## tetragonal Al2 O6 Sr1 Zr1 (P4/mmm)
HSEsol results
theoretical min. direct gap: 3.745 eV

## monoclinic Al1 Cr2 Na1 O8 (C2/m)
HLE17 results
theoretical min. direct gap: 2.112 eV

## trigonal Br2 Cl4 Hf3 (P3m1)
r2SCAN+D3(BJ) results
theoretical min. direct gap: 1.689 eV

## hexagonal C2 Si1 Ti1 (P6<sub>3</sub>mc), uniaxially strained by -0.75% along [11-20]
HSE03 results
theoretical min. direct gap: 1.803 eV

## C6H14Se5 (C2), at 3 GPa
HSE06+D3 results
theoretical min. direct gap: 4.026 eV

## monoclinic O4 Sn1 Sr2 (P2<sub>1</sub>/c)
HSE06 results
theoretical min. direct gap: 4.100 eV
experiment: O4 Sn1 Sr2 (Cmce): optical gap 4.6 eV (roughly, at an unstated temperature, by optical absorption)

## SiO2 (P6222), +1.6% uniaxial strain along [0001]
optB88-vdW results
theoretical min. direct gap: 6.369 eV
experiment: unstrained SiO2 (P42/mnm): optical gap 8.75 eV (single crystal, 290 K, optical absorption threshold)

## trigonal Al5 In1 P3 Sb3 (P3m1), -1.6% (0001) biaxial strain
HSE06 results
remark: doubtful
theoretical min. direct gap: 0.273 eV

## hexagonal As1 F3 (P6<sub>3</sub>), at p = 4 GPa
HSE12 results
theoretical min. direct gap: 7.742 eV

## trigonal Li1 Na1 Te2 Zn1 (P3m1), (0001) plane strained biaxially by +3%, remaining dimensions unchanged
ωB97X results
theoretical min. direct gap: 5.579 eV

## tetragonal F5 Sr1 Y1 (P4/mmm), at the lattice parameters of SrLaF<sub>5</sub>
GW (G0W0 from PBEsol) results
theoretical min. direct gap: 9.081 eV

## rhombohedral Al3 O6 Sc1 (R-3)
LAK results
theoretical min. direct gap: 5.341 eV